According to r2SCAN meta-GGA, rhodium on the gallium site in GaSb (1/16 substitution) has a lattice parameter along the a axis of 6.120 Å, an average distance from the dopant site to its 4 nearest neighbors of 2.563 Å and a change in cell volume per atom of -0.567 %.

At the r2SCAN meta-GGA level, cesium on the rubidium site in tetragonal RbMg₄Bi₃ in P4/mmm (1/4 substitution) shows a lattice parameter along the a axis of 4.816 Å, a c lattice constant of 11.44 Å, an average distance from the dopant site to its 20 nearest neighbors of 4.417 Å and a change in cell volume per atom of 0.810 %.

Experimentally, SrPdSi (P213) has a = 6.5 Å. At the r2SCAN meta-GGA level, SrPdSi in P213 shows a lattice parameter along the a axis of 6.527 Å, a D_calc of 5.305 g/cm3, a mean nearest-neighbor separation of 2.622 Å and a separation of the closest pair of atoms of 2.354 Å.

According to r2SCAN meta-GGA, monoclinic B₃Si in C2/m has a lattice parameter along the a axis of 10.41 Å, a lattice constant b of 12.55 Å and a c lattice constant of 6.206 Å.

According to r2SCAN meta-GGA, Cd substituting for Ga in Sr3Ga2As4 in C2/m (1 in 6) (remark: doubtful) has a lattice parameter along the a axis of 14.23 Å and a change in cell volume per atom of -2.118 %.

At the HSE06 hybrid DFT level, selenium on the oxygen site (6-fold site) in hexagonal Y₂O₃ in P3̄m1 (1/27 substitution) shows a lattice parameter along the a axis of 3.666 Å, a c lattice constant of 5.989 Å, an average distance from the dopant site to its 6 nearest neighbors of 2.748 Å and a change in cell volume per atom of 3.651 %.

At the r2SCAN meta-GGA level, Zr substituting for Sc (8-fold site) in Sc3Zn2Ga in P-3m1 (1 in 18) shows a lattice parameter along the a axis of 4.711 Å, a c lattice constant of 5.772 Å, an average distance from the dopant site to its 8 nearest neighbors of 2.883 Å and a change in cell volume per atom of -0.078 %.

At the HSE06 hybrid DFT level, Ti substituting for Bi (site 1 of 2) in Sr2Bi2O7 in Imma (1 in 8) shows a lattice parameter along the a axis of 7.707 Å, a lattice constant b of 10.75 Å, a c lattice constant of 7.833 Å, an average distance from the dopant site to its 6 nearest neighbors of 1.989 Å and a change in cell volume per atom of -1.601 %.

At the r2SCAN meta-GGA level, Pd substituting for Au in MnAuZn6 in P4/mmm (1 in 4) shows a lattice parameter along the a axis of 3.960 Å, a c lattice constant of 7.260 Å, an average distance from the dopant site to its 12 nearest neighbors of 2.709 Å and a change in cell volume per atom of -0.848 %.

At the r2SCAN meta-GGA level, tetragonal ordered Zr₀.₅Ti₀.₅PdCuAl in P4̄m2 shows a lattice parameter along the a axis of 4.382 Å, a c lattice constant of 6.268 Å, a D_calc of 7.353 g/cm3, a mean nearest-neighbor separation of 2.661 Å and an avg. distance from Zr to its 14 NNs of 2.908 Å.